Calculated properties

orthorhombic NiCoSi2 (space group Pmn2_1), under biaxial strain of -0.5% in the (100) plane; DFT (PBE); cell length a 3.188 Å; cell parameter along the b axis 5.195 Å; lattice parameter c 5.771 Å; D_calc 6.039 g/cm^3; average nearest-neighbor distance 2.276 Å; minimum distance from Co to its nearest neighbors 2.290 Å
monoclinic VBiSe4 (space group Cm), P = 1 GPa; PBE+D3(BJ); maximum distance from Bi to its first-shell neighbors 2.923 Å; volume change -2.130 %
orthorhombic B4N3As (space group Amm2); rVV10; enthalpy of formation -0.28 eV per atom
AgInCl4 (space group C2/m); DFT (LDA) (remark: doubtful); reciprocal of the direction-averaged inverse hole effective mass 2.040 m₀
ReMoSe3S, two-dimensional (2D) nanosheet, -1.2% uniaxial strain along the shortest lattice vector; DFT (LDA); E_vac − EF 4.50 eV
ZnSnH6 (space group Imma); DFT (PBE); enthalpy of formation 0.33 eV per atom
orthorhombic lithium chromium titanium oxide (LiCrTiO4) (space group Imma), under biaxial strain of +1.6% in the (010) plane; DFT (LDA); magnetic moment per atom 0.00 μ_B/atom
hexagonal SnIn2ZnO6 (space group P-6m2), P = 10 GPa; hybrid DFT (HSE06); calculated bandgap energy 0.33 eV
tetragonal ordered Si0.5Ge0.25Sn0.25 (space group P-4m2), -2% uniaxial deformation along [001]; DFT (LDA); V/N 23.4 A^3/atom
rhombohedral Ga6N5As (space group R32); GFN1-xTB (tight binding); V/N 16.3 A^3/atom
rhombohedral TiSSe (space group R3m); PBE+D3(BJ); D_calc 4.516 g/cm^3; average nearest-neighbor distance 2.465 Å; cell length a 3.374 Å; lattice parameter c 17.78 Å; mean distance between the titanium site and the 6 closest atoms 2.494 Å
trigonal InNO4 (space group P3_221), -3% uniaxial deformation along [11-20]; SevenNet-0 (machine-learned potential); strain energy per atom 1.079 meV per atom; axial stress under uniaxial loading (tensile positive) -1.334 GPa
orthorhombic Hf4CN3 (space group Cmmm), under biaxial strain of +1% in the (001) plane; PET-MAD-S 1.6 (machine-learned potential); strain energy per atom 3.327 meV per atom; mean in-plane stress σ∥ (positive = tensile) 4.432 GPa
trigonal Sn3S5Se (space group P3m1); PET-MAD-S 1.6+D3(BJ) (machine-learned potential) (remark: without LO-TO splitting); ω_max(Γ) 366 cm⁻¹
InAuO (space group Cmme), -2.25% biaxial strain in the (001) plane; WC; density of states within about 0.2 eV of the Fermi energy 0.084 states/eV per atom
hexagonal Cu5Cd (space group P6/mmm); DFT (PBEsol) (remark: without LO-TO splitting); ω_max(Γ) 327 cm⁻¹
double perovskite AgCs2AsCl6 (space group Fm-3m); LAK; reciprocal of the direction-averaged inverse hole effective mass 0.447 m₀
orthorhombic NiLa2O4 (space group Fmmm), shear strain of +4.5% between the [110] and [001] directions; DFT (PBE); maximum spin magnetic moment on a single atom 1.260 μ_B; strain energy per atom 5.431 meV per atom; shear stress component 2.851 GPa [expt.: unstrained NiLa2O4 (P42/ncm): ordered moment = 1.7 μB (for Ni, roughly)]
orthorhombic Hf3WSi4 (space group Pmm2); DFT (PBE); D_calc 10.05 g/cm^3; average nearest-neighbor distance 2.682 Å; cell length a 3.160 Å; cell parameter along the b axis 8.370 Å; lattice parameter c 5.196 Å; mean distance between the hafnium site and the 12 closest atoms 2.935 Å
tetradymite-type Sb2SeTe2, under biaxial strain of +0.8% in the (0001) plane; PET-OMAD-S+D3(BJ) (machine-learned potential); lowest zone-centre optic mode frequency (negative when imaginary) 55.24 cm⁻¹
Mo2S3Se (space group Cm); PBE+D3(BJ); V/N 17.8 A^3/atom
CdSnO2 (space group P21/m); HSE06@PBE; calculated bandgap energy 1.17 eV
orthorhombic ordered MoS0.5Se1.5 (space group Imm2), under biaxial strain of +1% in the (010) plane; r²SCAN+D3(BJ); reciprocal of the direction-averaged inverse hole effective mass 0.803 m₀
orthorhombic VTiSi2 (space group Cmmm); PET-MAD-S 1.6 (machine-learned potential); lowest zone-centre optic mode frequency (negative when imaginary) 106.5 cm⁻¹